tetragonal vanadyl molybdate (VMoO5) (space group P4/n, No. 85) / DFT-r2SCAN / E_form -2.33 eV per atom
rock-salt CrN (space group Fm-3m) / revTPSS / E_form -0.60 eV per atom [measured: formation enthalpy = -123 kJ/mol (298 K)]
monoclinic hexaindium heptasulfide (In6S7) (space group P2_1/m, No. 11) / DFT-PBEsol / E_form -0.55 eV per atom
rhombohedral Na3Li(SO4)2·6H2O (space group R3c, No. 161) / r²SCAN0 / E_form -1.49 eV per atom
phenacite-type lithium orthomolybdate / RPBE / E_form -2.13 eV per atom [measured: formation enthalpy = -1521 kJ/mol (hexagonal)]
cubic boron monoarsenide (space group F-43m, No. 216) / revTPSS / E_form -0.03 eV per atom
hexagonal cupric sulfide / BEEF-vdW / E_form -0.20 eV per atom [measured: formation enthalpy = -53 kJ/mol (hexagonal)]
cubic Cd2Re2O7 (space group Fd-3m, No. 227) / optB88-vdW / E_form -1.57 eV per atom
monoclinic zinc hexathiohypodiphosphate (Zn2P2S6) (space group C2/m, No. 12) / r²SCANh / E_form -0.55 eV per atom
C40 NbSi2 (space group P6222) / DFT-PBEsol / E_form -0.66 eV per atom [measured: formation enthalpy = -32.1 kcal/mol (298 K)]
Ba2Cu3O4Cl2 (space group I4/mmm) / optB88-vdW / E_form -1.76 eV per atom
Pd3P2S8 (space group P-3m1) / rVV10 / E_form -0.30 eV per atom
C14 ScMn2 (space group P63/mmc) / rev-vdW-DF2 / E_form -0.20 eV per atom
tetragonal Na2ZnGe2Se6 (space group I4/mcm, No. 140) / PBE+D3 / E_form -0.61 eV per atom
orthorhombic Cu3SbSe3 (space group Pnma, No. 62) / BLYP / E_form -0.14 eV per atom [measured: formation enthalpy = -164 kJ/mol (at 298 K, by electromotive force measurements)]
andradite garnet Ca3Fe2Si3O12 / PBE+U / E_form -2.90 eV per atom [measured: formation enthalpy = -5770 kJ/mol (andradite, 298 K, optimized from reaction equilibria, phase equilibria)]
URu2Si2 (space group I4/mmm) / MS2 / E_form -0.55 eV per atom
Bi2ZnB2O7 (space group Pba2) / revTPSS / E_form -1.78 eV per atom
half-Heusler LuPtBi (space group F-43m) / revPBE / E_form -0.95 eV per atom
tetragonal cobalt(II) antimonate (CoSb2O6) (space group P4_2/mnm, No. 136) / PBE+U / E_form -1.64 eV per atom
vacancy-ordered double perovskite rubidium hexabromostannate(IV) / rVV10 / E_form -1.21 eV per atom
chalcopyrite lithium gallium ditelluride / SCAN / E_form -0.67 eV per atom
ilmenite (iron titanium trioxide) / DFT-HSE06 / E_form -2.57 eV per atom [measured: formation enthalpy = -288.5 kcal/mol (ilmenite)]
orthorhombic CsLu7Se11 (space group Cmce, No. 64) / PBE0 / E_form -2.04 eV per atom
W10O29 (space group P2/m) / PBE+U / E_form -2.21 eV per atom [measured: formation enthalpy = -16200 kJ/mol for W20O58 (monoclinic)]
rhombohedral pentasilver orthoperiodate (Ag5IO6) (space group R-3c, No. 167) / r²SCAN+D3 / E_form -0.28 eV per atom
orthorhombic perovskite silver metaniobate (space group Pbcm, No. 57) / DFT-PBE / E_form -1.84 eV per atom
La3Se4 (space group I-43d) / DFT-PBEsol / E_form -2.05 eV per atom [measured: formation enthalpy = -1340 kJ/mol (298 K)]
monoclinic lithium azide (LiN3) (space group C2/m, No. 12) / DFT-PBE / E_form -0.10 eV per atom [measured: formation enthalpy = 10.8 kJ/mol (298 K)]
triclinic BaPd(IO3)4 (space group P1, No. 1) / LAK / E_form -0.83 eV per atom
monoclinic indium trichloride (InCl3) (space group C2/m, No. 12) / DFT-PBEsol / E_form -1.19 eV per atom [measured: formation enthalpy = -128.4 kcal/mol (298 K)]
hexagonal Lu5Sn3 (space group P6_3/mcm, No. 193) / PET-MAD (a learned potential that was trained on r²SCAN), at its own relaxed structure and not DFT's / E_form -0.74 eV per atom